{"compound": "InB4N5", "space_group": "Imm2", "system": "at 4.5 GPa", "method": "HSE06", "calculated E_gap [eV]": 3.1}
{"compound": "FeHf4", "space_group": "I4/m", "system": "at 6 GPa", "method": "HSE06", "calculated E_gap [eV]": 0.0}
{"compound": "Mg2SrN2", "space_group": "P-3m1", "system": "ε_biax = -1% in the (0001) plane", "method": "r2SCAN0", "calculated E_gap [eV]": 4.0}
{"compound": "zinc blende ZnO", "expt.": "band gap = 3.27 eV (zinc blende)", "method": "PBE0@PBE", "calculated E_gap [eV]": 3.2}
{"compound": "Al5Bi2AsSe3", "space_group": "Pmm2", "method": "HSE12s+SOC", "calculated E_gap [eV]": 0.9}
{"compound": "InGaNBi", "space_group": "Pmn2_1", "method": "optPBE-vdW", "calculated E_gap [eV]": 0.0}
{"compound": "Mg2CdSeTe2", "space_group": "C222", "method": "DD-r2SCANH", "calculated E_gap [eV]": 2.0}
{"compound": "InTlNa2F6", "space_group": "R3", "system": "[0001], [11-20] shear strain component = +1.5%", "method": "CAM-B3LYP", "calculated E_gap [eV]": 8.1}
{"compound": "Sr2OS", "space_group": "R-3m", "method": "DD-RSH-CAM", "calculated E_gap [eV]": 4.3}
{"compound": "Ba3Lu2O6", "space_group": "I4/mmm", "method": "DSH", "calculated E_gap [eV]": 5.4}
{"compound": "GaLaOSe2", "space_group": "Pca2_1", "method": "r²SCAN", "calculated E_gap [eV]": 2.1}
{"compound": "WAl2O6", "space_group": "P-31m", "system": "at 5 GPa", "method": "SCAN", "calculated E_gap [eV]": 2.9}
{"compound": "MgLiKSe2", "space_group": "I-4m2", "method": "LDA (VWN)", "calculated E_gap [eV]": 2.2}
{"compound": "Au3CuY2Mg2", "space_group": "I4mm", "method": "PBEsol", "calculated E_gap [eV]": 0.0}
{"compound": "Ca5Sr3N4Se", "space_group": "Cm", "method": "r²SCAN", "calculated E_gap [eV]": 0.5}
{"compound": "BaSiCl6", "space_group": "Fm-3m", "method": "HSE06", "calculated E_gap [eV]": 4.3}
{"compound": "Ca3AsIBr2", "space_group": "P4/mmm", "method": "r²SCAN", "calculated E_gap [eV]": 1.8}
{"compound": "Ti3N2", "space_group": "R-3c", "method": "r²SCAN", "calculated E_gap [eV]": 0.0}
{"compound": "AgCo3NbTa", "space_group": "R3m", "system": "in the TaNbCo3Cu lattice", "method": "HSE06", "calculated E_gap [eV]": 0.0}
{"compound": "SnNiCdSe4", "space_group": "I-4", "method": "r²SCAN", "remark": "not the ground state; doubtful: the run may have ended in a false, metastable or unconverged electronic or spin state", "calculated E_gap [eV]": 0.0}
{"compound": "chalcopyrite CdSiAs2", "expt.": "band gap = 1.55 eV", "method": "r²SCAN", "calculated E_gap [eV]": 1.1}
{"compound": "AgAlSnTe3S", "space_group": "P1", "method": "r²SCAN", "calculated E_gap [eV]": 1.3}
{"compound": "IrBa2H5", "space_group": "I4mm", "system": "in the Sr2IrH5 lattice", "method": "HSE12s", "calculated E_gap [eV]": 0.7}
{"compound": "Ag2TaNb5O16", "space_group": "P1", "method": "HSE06", "calculated E_gap [eV]": 3.0}
{"compound": "RhIrBaO6", "space_group": "P312", "system": "+0.5% axial strain in the [0001] direction", "method": "HSE06", "remark": "doubtful", "calculated E_gap [eV]": 0.5}
{"compound": "ordered Sn0.125Ge0.875", "space_group": "I-42m", "expt.": "Sn0.125Ge0.875 (alloy, Fd-3m): band gap = 0.49 eV (film, 4 K, photoluminescence peak)", "method": "WC", "calculated E_gap [eV]": 0.0}
{"compound": "ZnRu2V", "space_group": "P4/mmm", "system": "-0.5% axial strain in the [110] direction", "method": "HSE06", "calculated E_gap [eV]": 0.0}
{"compound": "ZnIn2Te4", "space_group": "R3m", "expt.": "ZnIn2Te4 (phase not stated): band gap = 1.35 eV (300 K, indirect, unpolarized, reflection)", "method": "HSE06+D3(BJ)", "calculated E_gap [eV]": 0.7}
{"compound": "Hg2Mg2Se3Te", "space_group": "P-4m2", "system": "-1.6% biaxial strain in the (100) plane", "method": "HSE06", "calculated E_gap [eV]": 0.9}
{"compound": "KIF6", "space_group": "R-3", "method": "DD-RSH-CAM", "calculated E_gap [eV]": 7.6}
{"compound": "BiAuS2", "space_group": "R-3m", "method": "GW (G0W0 from HSE06)", "calculated E_gap [eV]": 1.4}
{"compound": "SnPbO3", "space_group": "R-3", "system": "at 9 GPa", "expt.": "SnPbO3 (Fd-3m) at ambient pressure: band gap = 2.8 eV (powder, UV-vis diffuse reflectance)", "method": "HSE06", "calculated E_gap [eV]": 3.5}